Computed values

We ran DFT (PBEsol) on WC-type molybdenum phosphide and found that its cell length a is 3.210 Å, its cell length c is 3.175 Å, its mass density is 7.441 g/cm^3, its average nearest-neighbor distance is 2.440 Å, its shortest center-to-vertex distance in the P coordination polyhedron is 2.440 Å and its distance from phosphorus to the furthest atom in its first coordination sphere is 2.440 Å. When MoP (P-6m2) is measured, a = 3.23, c = 3.207 Å (WC type, hexagonal) and the density is 7.5 g/cm³.
We ran HSE06@PBE on erniggliite (Tl$_{2}$As$_{2}$SnS$_{6}$) and found that its calculated E$_{g}$^dir is 1.752 eV. Experimentally, it has an optical gap of 1.68 eV (at an unstated temperature, by diffuse reflectance).
We ran DFT-LDA on CdCl2-type nickel chloride [No. 166] ((0001) plane strained biaxially by +1%) (remark: without LO-TO splitting) and found that its top zone-centre optical mode is 283 cm^-1.
We ran DFT (PBEsol) on Ir2TlPb2 [P-3m1] (+1.2% uniaxial strain along [0001]) and found that its average transverse strain is -0.535 %.
When rhombohedral lanthanum aluminate [No. 167] is calculated with PET-MAD-S 1.6 (machine-learned potential), the volume is 10.8 Å³/atom. As measured, it has a volume of 11.05 Å³/atom (diffraction).
When Zn$_{2}$GaAl$_{3}$O$_{8}$ [No. 8] (-1% axial strain in the [001] direction) is calculated with SevenNet-l3i5 (machine-learned potential), the volume is 10.3 Å³/atom.
When Au2AgIn2 [P3m1] is calculated with PBEsol+D3(BJ) (remark: doubtful), the electronic density of states near the Fermi level (within about 0.2 eV) is 0.332 states/eV per atom.
We ran rigid-ion Morse (force field) on manganese chromite [No. 216] ((001) plane strained biaxially by -2%) and found that its E$_{strained}$ − E$_{unstrained}$ is 4.992 meV/atom and its half-trace of the in-plane stress tensor (compression negative) is -3.732 GPa.
When Li$_{2}$HOCl [No. 62] ((001) plane strained biaxially by +1.2%) is calculated with HSE06@PBE, the calculated E$_{g}$^dir is 6.937 eV.
When CuZnO$_{2}$ [No. 156] is calculated with SevenNet-l3i5 (machine-learned potential), the volume is 12.1 Å³/atom.
When Co$_{2}$MoAl [No. 225] is calculated with PET-OMat-S (machine-learned potential), the bulk modulus is 179 GPa.
We ran DFT (r2SCAN) on YAlO3 [I4/mcm] and found that its lowest optical-branch frequency at the BZ center (negative for an imaginary mode) is -169.4 cm^-1.